Calculated properties

compound; symmetry; case; theory; remark; result; lab value
Au1 S2 Sb1; P4mm; -; PBE+D3(BJ); -; "DOS within ~0.2 eV of EF 0.230 states/eV per atom; mean Fermi speed 10.47 10⁵ m/s"; -
S8 Sn2 Ti1 Zr1; -; ultrathin sheet; GGA-PBE; -; ΔE_mix vs. isostructural 2D TiSnS4 and 2D ZrSnS4 3.317 meV atom⁻¹; -
C1 Hf1; P63mc; -; GGA-PBEsol; -; formation energy per atom -0.41 eV per atom; C1 Hf1 (fcc, Fm-3m): formation enthalpy = -209.7 kJ/mol
Bi3 Sb1 Te6; Cm; -; PBE+D3(BJ); -; formation energy per atom -0.20 eV per atom; -
rutile MoO2; P42/mnm; (100) surface, 6.9 Å film; GGA-PBEsol; -; "avg. NN distance rNN 1.918 Å; separation of the film's two opposite outermost atomic planes 6.586 Å; shortest interatomic distance d_min 1.874 Å"; -
Ga2 Se1 Te1; -; neutral V_Te (site 3 of 3) in a sheet, 36-atom supercell; HSE06@PBE; -; "theoretical width of the largest electronic gap close to EF 1.729 eV; theoretical occupied-unoccupied gap 1.729 eV"; -
AlInGaPSb2; C2221; -; r²SCAN; -; mean bond length at the Al site for 4-fold coordination 2.535 Å; -
Mo1 Se4 W1; P-6m2; vanadium at the molybdenum position, (0001)-oriented, in-plane biaxial strain of +2.4%, 1 of 4 sites doped; PET-OMat-S+D3(BJ) (machine-learned potential); -; substitution energy -0.18 eV; -
Zr; Fm-3m; -; GGA-PBEsol; -; average volume per atom 22.3 Å³/atom; Zr (Im-3m): volume = 23.72 Å³/atom (diffraction)
Nb1 W3; Fm-3m; -; PET-MAD-S 1.6 (machine-learned potential); -; "isotropic shear modulus μ (Hill approximation) 101.1 GPa; aggregate Young's modulus Y (VRH) 260.0 GPa; Γ-point frequency of the computational cell's topmost phonon branch 213.5 cm⁻¹; mixing energy relative to Nb and W in the Im-3m structure -39.66 meV atom⁻¹; isotropic Poisson ratio (VRH) 0.286; isotropic aggregate VP 4.551 km/s"; -
HfTiIr2Si4; Pm; neutral Hf vacancy, 32-atom cell; r²SCAN+D3(BJ)-ATM; -; DOS within ~0.4 eV of EF 0.467 states/eV per atom; -
B1 Ga1 P2 (11-20); R3m; d_slab = 5.2 Å; DFT-LDA; -; workfunction 5.29 eV; -
Cd1 S2 Zn1; P3m1; -; PET-OMAD-S (machine-learned potential); -; formation energy per atom -0.70 eV per atom; -
wurtzite CdSe (11-20); P63mc; d_slab = 8.6 Å; PBE+D3(BJ); -; E_vac − E_CBM 4.23 eV; CdSe (P63mc): electron affinity = 4.95 eV (approximate value)
Al2 Ga1 N4 Sc1; Pm; neutral V_N (next to 1 Al, 1 Ga and 2 Sc), 32-atom supercell, elemental reference states; PET-OMat-S (machine-learned potential); -; formation energy E_f 2.91 eV; -
Ag; -; slab model of the (0001) surface, slab thickness of about 7 Å; GGA-PBEsol; -; workfunction 4.57 eV; -
Al1 As1 In3 P3; Cm; -; GFN1-xTB (tight binding); -; average volume per atom 25.1 Å³/atom; -
Ir6 Ru1; C2/m; -; GGA-PBEsol; -; shortest interatomic distance d_min 2.684 Å; -
covellite CuS; P63/mmc; neutral Cu vacancy (3-fold site), 36-atom cell, S-rich; SevenNet-0 (machine-learned potential); -; formation energy E_f 0.34 eV; -
S1 Si1 Zr1; P4/nmm; -; RPBE; -; average volume per atom 17.5 Å³/atom; volume = 16.95 Å³/atom (diffraction)
B1 N1; P-6m2; ultrathin sheet, 2 ML; r²SCAN+rVV10; -; energy of cleavage 0.40 J m-2; -
Ge1 O8 Si1 Sn2; Cmmm; Ga_Ge, 1-in-4 replacement; GGA-PBEsol; -; "theoretical width of the largest electronic gap close to EF 1.533 eV; theoretical occupied-unoccupied gap 0.000 eV"; -
BaMg2P2; P-3m1; (11-20) surface, 11.0 Å film; PBE+D4; doubtful: it includes the strain energy of another functional's geometry; surface energy γ 0.89 J m-2; -
Al2 As2 In3 P3 (010); Cm; d_slab = 6.1 Å; GGA-PBEsol; -; E_vac − E_CBM 4.82 eV; -